Calculated properties

inverse spinel MgIn2S4 (Imma) was studied in r2SCANh, where its enthalpy of formation equals -1.07 eV per atom.
Within optB86b-vdW, LuAg2 (I4/mmm) is found to have an enthalpy of formation of -0.34 eV per atom.
CsCl-type TmZn was studied in optB88-vdW, where its shear modulus (isotropic average) equals 33.3 GPa, its polycrystalline elastic modulus E equals 85.8 GPa, its ν (polycrystalline) equals 0.290, its second-order elastic constant C11 equals 96.2 GPa, its second-order elastic constant C12 equals 54.2 GPa and its second-order elastic constant C13 equals 54.2 GPa. As measured, it has a shear modulus of 38.1 GPa (single crystal, 300 K, Hill average of measured single-crystal elastic constants), a Young's modulus of 97 GPa (single crystal, 300 K, Hill average of measured single-crystal elastic constants), a Poisson's ratio of 0.27 (single crystal, 300 K, Hill average of measured single-crystal elastic constants), a C11 of 103 GPa (300 K) and a C12 of 55.2 GPa (at 300 K).
EuMnO3 (Pnma) was studied in PBE0, where its volume per atom equals 11.7 Å^3/atom. As measured, it has a volume of 11.67 Å³/atom (diffraction).
CsBi4Te6 (C2/m) was studied in r2SCAN0, where its calculated band gap equals 1.48 eV. In experiments on CsBi4Te6 (C2/m), the band gap is 0.1 eV (powder, 295 K, infrared diffuse reflectance).
Within revPBE, ZnTa2O6 (P42/mnm) is found to have an enthalpy of formation of -2.37 eV per atom.
Within revPBE, ZrSiS (P4/nmm) is found to have a bulk modulus K of 120 GPa. In the lab, ZrSiS (P4/nmm) shows a bulk modulus of 141 GPa (tetragonal PbFCl-type, high-pressure synchrotron XRD).
SrMg3SiN4 (I4_1/a) (single point on the r2SCAN geometry) was studied in G₀W₀@PBE, where its calculated minimum direct band gap equals 4.35 eV.
Within revTPSS, Bi12SiO20 (I23) is found to have an enthalpy of formation of -1.40 eV per atom.
AgIO3 (Pca21) (on the r2SCAN+rVV10 structure) was studied in HISS, where its calculated minimum direct band gap equals 4.66 eV. In the lab, AgIO3 (Pca21) shows a band gap of 3.4 eV (approximate value).
Within r2SCAN0, K2EuGeSe5 (P21/c) is found to have a volume per atom of 29.4 Å^3/atom. When K2EuGeSe5 (P21/c) is measured, the volume is 29.22 Å³/atom (167 K, diffraction).
Within DFT (PBEsol), cubic perovskite TlMnCl3 (Pm-3m) (remark: in its own antiferromagnetic order) is found to have a net spin moment of 0.00 Bohr magnetons per atom.
Within BEEF-vdW, HgSO4 (Pmn2_1) is found to have a volume per atom of 13.9 Å^3/atom. Experiment gives it a volume of 12.65 Å³/atom (diffraction).
cubic Laves phase HfZn2 was studied in vdW-DF3-opt2, where its volume per atom equals 16.0 Å^3/atom. In the lab, it shows a volume of 16.34 Å³/atom (diffraction).
ScAg2 (I4/mmm) was studied in vdW-DF2, where its enthalpy of formation equals -0.30 eV per atom.
Within BLYP, andradite garnet Ca3Fe2Si3O12 is found to have a spin magnetic moment μ_S on the iron atom of 3.84 μB.
Within r2SCAN+D3, K4Ge(P2S6)2 (C2/c) is found to have an enthalpy of formation of -0.80 eV per atom.
Ru2Ge3 (P-4c2) was studied in rev-vdW-DF2, where its volume per atom equals 15.4 Å^3/atom. In experiments on it, the volume is 14.76 Å³/atom (diffraction).
Within revPBE+D3, KSb (P2_1/c) is found to have an enthalpy of formation of -0.40 eV per atom. In the lab, it shows a formation enthalpy of -83 kJ/mol (298 K, thermochemical tables).
Within PBE+D3, Ba2CoWO6 (Fm-3m) is found to have a spin magnetic moment μ_S on the cobalt atom of 2.50 μB. In the lab, it shows an ordered moment of 2 μB (for Co, at 2 K, by neutron diffraction, on a powder).
Ba2GdInSe5 (Cmc2_1) was studied in r2SCAN0 (remark: in its own antiferromagnetic order), where its net spin moment equals 0.00 Bohr magnetons per atom.
Within MS2, δ-TiN is found to have a cell parameter a of 4.224 Å. In experiments on it, a = 4.23 Å.
A15 Cr3Ga was studied in PBE+D3, where its spin magnetic moment μ_S on the chromium atom equals 0.00 μB.
TlPbI3 (Cmcm) was studied in DFT (PBEsol), where its enthalpy of formation equals -0.60 eV per atom.
Within BEEF-vdW, apatite Ca5(PO4)3F is found to have a volume per atom of 13.0 Å^3/atom. Experiment gives it a volume of 12.50 Å³/atom (diffraction).
Within AM05, Ba2V2Te2O11 (P2_1/m) is found to have a volume per atom of 16.4 Å^3/atom. As measured, it has a volume of 16.18 Å³/atom (293 K, diffraction).
Within r2SCAN meta-GGA, Ag2In2GeSe6 (Cc) is found to have an enthalpy of formation of -0.47 eV per atom.
Within PBE0, rutile GeO2 is found to have a bulk modulus K of 255 GPa. In the lab, GeO2 (P42/mnm) shows a bulk modulus of 259 GPa (tetragonal).
hexagonal ReB2 was studied in HSEsol, where its volume per atom equals 8.9 Å^3/atom. Measurements on it find a volume of 9.08 Å³/atom (diffraction).
scheelite-type KIO4 was studied in r2SCAN0 (remark: of the electrons alone, at long wavelengths), where its RI equals 1.58 and its birefringence equals 0.0218. In the lab, KIO4 (I41/a) shows a refractive index of 1.6205 (tetragonal, at 589 nm).
Ba2HgS5 (Pnma) was studied in r2SCAN0, where its cell parameter a equals 12.206 Å, its cell length b equals 8.712 Å and its unit-cell edge length c equals 8.420 Å. Measurements on it find a = 12.19, b = 8.677, c = 8.371 Å (293 K, diffraction, on the paper's own axes).
scheelite-type SrMoO4 (I41/a) was studied in B3LYP (remark: of the electrons alone, at long wavelengths), where its RI equals 1.80 and its birefringence equals 0.00348. In experiments on it, the refractive index is 1.91 (at 589 nm).